Calculated properties

According to r²SCAN, LaRhGe₃ (lanthanum rhodium germanide) in I4mm, no. 107 (+3% (110) biaxial strain, out-of-plane dimension fixed) has a DOS within ~0.2 eV of EF of 0.307 states/eV per atom, a strain energy of 24.32 meV per atom and an average in-plane stress (tensile positive) of 6.257 GPa.

At the GGA-PBE level, wurtzite gallium mononitride in P6₃mc, no. 186 (biaxially strained by +2.4% in the (112̄0) plane) (remark: without LO-TO splitting) shows a highest Γ-point phonon frequency of 617 cm⁻¹. Experiment gives unstrained GaN (P63mc) a highest zone-centre phonon of 692 cm⁻¹ (300 K, inelastic x-ray scattering).

According to LDA, ZnPbBi2 in P4/mmm has a DOS within ~0.2 eV of EF of 0.489 states/eV per atom and a Fermi-surface average of vF of 10.36 10⁵ m/s.

According to PW91, intermetallic LaIn₃ in Pm3̄m, no. 221 has a DOS within ~0.2 eV of EF of 0.516 states/eV per atom, a shear modulus (VRH average) of 24.82 GPa, an E_VRH of 63.34 GPa, an elastic stiffness constant C11 of 77.44 GPa, an elastic stiffness constant C12 of 32.02 GPa and an elastic stiffness constant C44 of 26.33 GPa.

According to GGA-PBEsol, rubidium calcium tribromide in Pm3̄m, no. 221 has a ρ of 3.408 g/cm3, a mean nearest-neighbour distance of 3.045 angstrom, a lattice parameter along the a axis of 5.625 angstrom and a mean distance between the calcium site and the 6 closest atoms of 2.812 angstrom.

According to mBJ, B₃N₂P in Imm2, no. 44 ([100] axis strained uniaxially by -1.6%) has an average electron effective mass of 0.36 m_0.

According to PBE+D3(BJ), In₈Se₇S in Cm, no. 8 has a ρ of 5.396 g/cm3, a mean nearest-neighbour distance of 2.637 angstrom, a lattice parameter along the a axis of 33.82 angstrom, a unit-cell edge length b of 4.019 angstrom, a c-axis lattice parameter of 6.956 angstrom and a conventional-cell β of 101.9 °.

At the GGA-PBEsol level, Al₄VNbSc₂Sb₄ in C222, no. 21 (biaxially strained by -1.6% in the (010) plane) shows a DOS within ~0.4 eV of EF of 0.541 states/eV per atom, a strain energy of 7.146 meV per atom and an average in-plane stress (tensile positive) of -3.769 GPa.

According to PET-MAD-S 1.6 (machine-learned potential), rutile MgF2 in P42/mnm has a mean atomic volume of 10.8 Å³/atom. Measurements on MgF2 (P42/mnm) find a volume of 10.73 Å³/atom (diffraction).

According to r²SCAN, elemental bismuth in P6₃/mmc, no. 194 has a DOS within ~0.2 eV of EF of 0.603 states/eV per atom and a Fermi-surface average of vF of 12.53 10⁵ m/s.

At the GGA-PBE level, Al₂SbAs in P4̄m2, no. 115 shows a compression modulus of 57 GPa.

According to PET-OMat-S (machine-learned potential), intermetallic Pt₃Ni₃Al₂ in Pmmm, no. 47 (biaxially strained by +2.4% in the (001) plane) has a mean atomic volume of 13.5 Å³/atom.